With r2SCAN+rVV10, we obtain for ZrCoP [Pnma, orthorhombic] a shear modulus of 127 GPa and a Young's modulus of 317 GPa.
With r2SCAN+rVV10, we obtain for spinel CdIn₂Se₄ a shear modulus of 19 GPa and a Young's modulus of 51 GPa.
With r2SCAN meta-GGA, we obtain for ordered Mg₀.₂₅Zn₀.₇₅O [Cm, monoclinic] a shear modulus of 44 GPa and a Young's modulus of 120 GPa.
With r2SCAN meta-GGA, we obtain for Pd₅SiSb [P4/mmm, tetragonal] a shear modulus of 52 GPa and a Young's modulus of 142 GPa.
With r2SCAN meta-GGA, we obtain for Nb₂Si [Pnma, orthorhombic] a shear modulus of 112 GPa and a Young's modulus of 283 GPa.
Calculations on BeAl₂O₄ [Pnma, orthorhombic] with r2SCAN meta-GGA yield a shear modulus of 163 GPa and a Young's modulus of 398 GPa. When BeAl2O4 (Pnma) is measured, the shear modulus is 160 GPa (single crystal, aggregate average of measured single-crystal elastic constants) and the Young's modulus is 446 GPa.
With r2SCAN meta-GGA, we obtain for Sc₂MnFe₃ [R3̄m, rhombohedral] a shear modulus of 53 GPa and a Young's modulus of 135 GPa.
Calculations on K₂UTeO₇ [P2₁/c, monoclinic] with r2SCAN+rVV10 yield a shear modulus of 29 GPa and a Young's modulus of 73 GPa.